Computed values

## TaMo3Se8 in P-6m2
DFT (LDA) results
theoretical Eg: 0.0 eV

## rhombohedral Sr2SeSO2 in R3m
DFT-PBEsol results
theoretical Eg: 0.5 eV

## orthorhombic Ga5AlAs6 in C222, +2% biaxial strain in the (001) plane, other dimensions held
DFT-PBE results
remark: doubtful: the gap is so narrow that the bands may be crossed or inverted
theoretical Eg: 0.1 eV

## tetragonal ZnCdTe2 in P-4m2
PBE0@PBE results
theoretical Eg: 2.4 eV

## MgZn4SnO6 in P3m1
HSE06@PBE results
theoretical Eg: 0.6 eV

## tetragonal Sr2InSbO6 in P4/mmm, on the lattice of Ba2InSbO6
DFT-HSE06 results
remark: doubtful: the step to a band edge, which was taken from another method's bands, may not hold here
theoretical Eg: 1.2 eV
measured: unstrained Sr2InSbO6 (P21/c): band gap = 4.2 eV (powder, diffuse reflectance)

## tetragonal MgSnO2 in P4mm
rev-vdW-DF2 results
theoretical Eg: 1.6 eV

## rhombohedral Sc2GaAlO6 in R3
DFT-PBE results
theoretical Eg: 4.4 eV

## Sn2SSe3 in P3m1, on the lattice of W2SSe3
LDA (VWN) results
theoretical Eg: 0.0 eV

## tetragonal perovskite barium titanate, +2% uniaxial strain along [100], other dimensions held
DFT-HSE06 results
theoretical Eg: 3.3 eV
measured: BaTiO3 (P4mm): band gap = 3.3 eV (n-type)

## trigonal antimony triiodide
HSE06@PBE results
theoretical Eg: 2.6 eV
measured: band gap = 2.2 eV

## Sb2Se2Te in R-3m, +2% biaxial strain in the (0001) plane, other dimensions held
DFT-HSE06 results
theoretical Eg: 0.5 eV

## rhombohedral IrCu2Al in R3m, at 2.5 GPa
WC results
theoretical Eg: 0.0 eV

## monoclinic silver(II) oxide, +0.8% biaxial strain in the (001) plane
DFT-PBE results
remark: doubtful: the gap is so narrow that the bands may be crossed or inverted
theoretical Eg: 0.1 eV
measured: unstrained AgO (P21/c): band gap = 1.1 eV (upper end of a quoted experimental range)

## Ge8SSe7 in Pm, +1.2% uniaxial strain along [010]
rev-vdW-DF2 results
theoretical Eg: 0.7 eV

## tetragonal Fe5Co2PdNi2 in P4/mmm, +1.5% uniaxial strain along [001]
DFT-PBE results
theoretical Eg: 0.0 eV